Calculated properties

formula; symmetry; system; method; remark; result; experiment
trigonal Ir2BaO6; P-31m, no. 162; -; r2SCAN; -; atomic volume 15.1 Å3/atom; -
hexagonal IrTaB2; P-6m2, no. 187; -; PBEsol; -; net spin moment 0.00 Bohr magnetons per atom; -
tetragonal Be5SiAs2Se4; P-4m2, no. 115; -; r2SCAN+rVV10; -; "D_calc 4.22 g/cm³; decomposition energy ΔEd (compound minus competing phases) 10 meV atom⁻¹; cohesive energy of the solid 4.15 eV/atom"; -
tetragonal ordered Cd0.5Zn0.5S(100) surface; I-42d, no. 122; -; r2SCAN+rVV10; -; E_surf 0.82 J m⁻²; -
monoclinic Sn6Au5; C2/m, no. 12; -; r2SCAN; -; "D_calc 10.23 g/cm³; decomposition energy ΔEd (compound minus competing phases) 76 meV atom⁻¹; cohesive energy of the solid 3.38 eV/atom; total DOS at the Fermi energy 0.41 per eV per atom"; -
hafnon (hafnium silicate); -; -; fully quasi-harmonic phonons in HSE06 (with r2SCAN's k-mesh correction); -; directionally averaged coefficient of linear thermal expansion at room temperature from HSE06 within the full quasiharmonic approximation 2.9 ppm/K; linear thermal expansion coefficient 2.77 10⁻⁶/K (polycrystal, 298 K, high-temperature XRD)
orthorhombic TaTiGdCaO7; Imma, no. 74; -; r2SCAN; -; B0 181 GPa; -
MnFeSi2; P21; (011) surface; r2SCAN; -; E_surf 1.83 J m⁻²; -
monoclinic Sn2ZrSe4(101) surface; C2/m, no. 12; -; r2SCAN+rVV10; -; E_surf 0.20 J m⁻²; -
trigonal NbHf2C3; P-3m1, no. 164; -; anisotropic Eliashberg theory in r2SCAN; -; Tc (anisotropic Eliashberg, r2SCAN) 3.3 K; -
orthorhombic dicalcium cuprate; Immm, no. 71; -; r2SCAN+U; -; "Λ50 (r2SCAN+U phonon BTE, 300 K) 17.9 nm; Γ_4ph/Γ_total of heat-carrying phonons at room temperature (r2SCAN+U, BTE) 8.6 %"; -
triclinic TiYO3; P-1, no. 2; -; r2SCAN+U; -; "D_calc 4.74 g/cm³; decomposition energy ΔEd (compound minus competing phases) 68 meV atom⁻¹"; -
monoclinic La8N7F11; C2/m, no. 12; -; r2SCANh; -; formation energy per atom -3.11 eV/atom; -
KHI2; Pnnm; -; r2SCANh, of the electrons alone, at long wavelengths; -; "linear birefringence 0.217; refractive index n 1.663"; -
tetragonal Sn2Au2MgLu; P-4m2, no. 115; -; r2SCAN; -; "D_calc 9.86 g/cm³; decomposition energy ΔEd (compound minus competing phases) 26 meV atom⁻¹; cohesive energy of the solid 3.86 eV/atom; total DOS at the Fermi energy 0.33 per eV per atom"; -
monoclinic FeZnOF3; P21/m, no. 11; temperature: 300; r2SCAN+U; without scattering by spins; "lattice thermal conductivity along the most conductive direction at room temperature (BTE, r2SCAN+U) 5.23 W/mK; average lattice thermal conductivity of the isotopically pure crystal at room temperature (BTE, r2SCAN+U) 3.17 W/mK; r2SCAN+U phonon thermal conductivity in the a direction at room temperature from Boltzmann transport theory 2.00 W/mK; b-axis κL at room temperature from the phonon BTE with r2SCAN+U 5.23 W/mK; lattice thermal conductivity along the c axis at room temperature (BTE, r2SCAN+U) 2.26 W/mK"; -